Calculated properties

Crystal; Space group; System; experimental value; Functional; Remark; Result
ZnCu₂SiTe₄; I-4, No. 82; -; -; r²SCAN+rVV10; -; volume 26.2 Å^3/atom
ZnNbTi₂; Fm-3m, No. 225; -; -; DFT-r2SCAN; the magnetic order is undecided; total magnetic moment per atom 0.00 μ_B/atom
Ba2Zr6BCl17; I4/m; -; -; DFT-HSE06; -; "calculated smallest direct band-gap energy Eg,dir 1.78 eV; calculated fundamental gap including spin–orbit effects 1.74 eV"
GaFe₃Si₂; P6/mmm, No. 191; -; -; DFT-PBEsol; -; total magnetic moment per atom 0.00 μ_B/atom
ThBa₂O₄; Pbam, No. 55; -; -; DFT-HSE06; -; calculated band gap Eg 4.55 eV
gasparite-(La) (lanthanum arsenate); -; (0 1 1) surface plane; -; band alignment in G0W0 (on r²SCAN's bands); -; "IP (G0W0) 9.08 eV; one-shot GW electron affinity at the most stable facet 1.73 eV"
LiHf4N5; I4/m; -; -; DFT-r2SCAN; -; volume 11.2 Å^3/atom
Bi₂Pd₃Sr (1 1 1); C2/m, No. 12; -; -; DFT-r2SCAN; -; surface energy per unit area 0.77 J m-2
Ni₄SrO₈; R-3m, No. 166; neutral Ni-site vacancy (V_Ni); -; r²SCAN+U; -; change in net spin moment caused by a single vacancy 0.00 μ_B
MgAg₂SiTe₄; I-4, No. 82; -; -; the study of doping limits (r²SCAN, against HSE06's band edges); -; "p-type doping limit above the VBM 0.22 eV; n-type Fermi-level pinning position below the conduction band edge 0.95 eV"
CuPdLaSi₂; I-4m2, No. 119; -; -; DFT-r2SCAN; -; minimum anti-site pair energy -0.05 eV
Zr2CoNi; Amm2; -; -; DFT-r2SCAN; -; calculated band gap Eg 0.00 eV
Nb2Mo; I4/mmm; (110) surface; -; DFT-r2SCAN; -; H₂O adsorption energy ΔE_ads in the molecular state from r2SCAN -0.69 eV
Pd₂Ti (1 0 3); I4/mmm, No. 139; -; -; DFT-r2SCAN; -; WF 4.38 eV
Ge2TeSe; R-3m; -; -; a search for surface states (r²SCAN); -; "calculated extent of unoccupied surface states into the band gap 0.08 eV; calculated extent of occupied surface states into the band gap 0.00 eV; calculated portion of the bandgap spanned by surface states 0.08 eV"
copper vanadium selenide; P-43m, No. 215; -; -; DFT-HSE06; -; "valence band complexity factor Nv*K* from HSE06 2.1; hole mass mh along the lowest-mass direction with the HSE06 hybrid functional 0.70 m_e; HSE06 hole effective mass along the heaviest direction 0.70 m_e; min[E_VB1(k) − E_VB2(k)] for the top two valence bands near the VBM (HSE06) 0.00 eV; assured p-type complexity factor at the HSE06 level 2.1; assured hole DOS mass mdh calculated with the HSE06 hybrid functional 1.14 m_e"
AgCu; P4/nmm, No. 129; interstitial F (Fᵢ); -; DFT-r2SCAN; -; "F binding energy (one added atom) 1.25 eV; change in cell volume induced by one extra fluorine atom 17.3 Å³; F-induced change in net cell magnetic moment (one atom added) 0.00 μ_B"
Al₂Mg₄Th; P4₂/mnm, No. 136; -; -; DFT-r2SCAN; -; "shear modulus 34 GPa; Young's modulus 85.3 GPa"
orthorhombic tungsten ditelluride; -; -; density 9.43 g/cm³; r²SCAN+D4; -; "ρ 9.15 g/cm^3; energy above the convex hull of competing phases -70 meV/atom; electronic density of states at the Fermi level N(EF) 0.13 per eV per atom"
LaKGeS₄; P2₁, No. 4; -; band gap 3.34 eV; DFT-r2SCAN; -; calculated band gap Eg 2.84 eV
Tl8Ti8W7O34(SO6)F8; C2; -; -; r²SCANh; -; "calculated fundamental gap including spin–orbit effects 3.79 eV; ρ 6.56 g/cm^3; energy above the convex hull of competing phases 81 meV/atom"
Fe₃MnNb₂; P6₃/mmc, No. 194; -; -; DFT-r2SCAN; -; average energy of a set of vacancies 2.28 eV
strontium nitride bromide; R-3m, No. 166; -; volume 24.37 Å³/atom (diffraction); r²SCAN+rVV10; -; volume 24.2 Å^3/atom
ReO3-type aluminum fluoride (2 1 1); -; -; -; DFT-r2SCAN; -; surface energy per unit area 1.05 J m-2